compound & symmetry & system & functional & remark & result & measured \\
\hline
VNbSe$_{4}$ & Pmma & - & HSE06 & - & maximum atom-resolved spin moment 1.700 μB & - \\
Ru$_{5}$Ir & R32 & - & vdW-DF-C09 & - & volume 13.5 Å³ per atom & - \\
WCr$_{3}$O$_{12}$ & Pm & +3.6% (001) biaxial strain, out-of-plane dimension fixed & rev-vdW-DF2 & - & mean NN distance 1.697 Å; min. Cr–1NN distance 1.576 Å; first-shell Cr bond distance (max.) 1.589 Å & - \\
Ga$_{2}$AlPAs$_{2}$ & P3m1 & - & PBE & - & lowest Γ-point phonon frequency excluding acoustic modes (imaginary reported as negative) 60.17 cm⁻¹ & - \\
MoRe & Pm$\bar{3}$m & at a pressure of 16 GPa & PET-OMat-S (machine-learned potential) & - & enthalpy relative to the P3m1 phase -109.5 meV atom⁻¹ & - \\
1T-PtSe2 & P-3m1 & - & optB88-vdW & doubtful: it relaxed to a cell whose proportions differ from the given one's by over 8% & density of states N(E) averaged over approximately E$_{F}$ ± 0.2 eV 0.172 states/eV per atom; modulus of rigidity (Hill average) 25.00 GPa; polycrystalline Young's modulus (Hill) 63.22 GPa; elastic modulus C$_{11}$ 144.1 GPa; elastic modulus C$_{12}$ 48.71 GPa; elastic modulus C$_{13}$ 28.11 GPa & - \\
InGaAlAs$_{3}$ & P3m1 & - & PBEsol & - & volume 24.6 Å³ per atom & - \\
AgF (silver(I) fluoride) & Pm$\bar{3}$m & - & PBE & doubtful & density of states N(E) averaged over approximately E$_{F}$ ± 0.2 eV 0.115 states/eV per atom & - \\
Ba2HfPbO6 & P4/mmm & - & r2SCAN & - & electron effective mass 0.21 m_e & - \\
SrAl2ZrO6 & Imm2 & at 3 GPa & PBE & - & length of lattice vector a 5.330 Å; lattice constant b 7.463 Å; lattice parameter c 5.249 Å; density 5.230 g/cm3; mean NN distance 1.964 Å & - \\
In2TeSe & - & sheet, +2% biaxial strain in its plane & HSE06 & - & ionization energy 5.61 eV & - \\
Ba$_{3}$ZnP$_{2}$S & P4/mmm & at a pressure of 0.5 GPa & PET-MAD-S 1.6 (machine-learned potential) & without LO-TO splitting & highest Γ-point phonon frequency 415 cm⁻¹ & - \\
Cd2AsCl & P3m1 & at 3 GPa & PBE+D3(BJ) & without LO-TO splitting & highest Γ-point phonon frequency 220 cm⁻¹ & - \\
TiSi2C3 & P3m1 & -4.5% biaxial strain in the (0001) plane & PBE0 & - & calculated band gap 2.21 eV & - \\
ZrS$_{2}$ (zirconium disulfide) & Pca2$_{1}$ & - & PBE & - & calculated band gap 0.90 eV & ZrS2 (P-3m1): band gap = 1.78 eV (single crystal, optical absorption) \\
MgZnSi2O6 & R3 & -3.6% uniaxial strain along [11-20] & PET-OMAD-S (machine-learned potential) & - & strain energy per atom 12.89 meV atom⁻¹; applied uniaxial stress (σ > 0 for tension) -12.69 GPa & - \\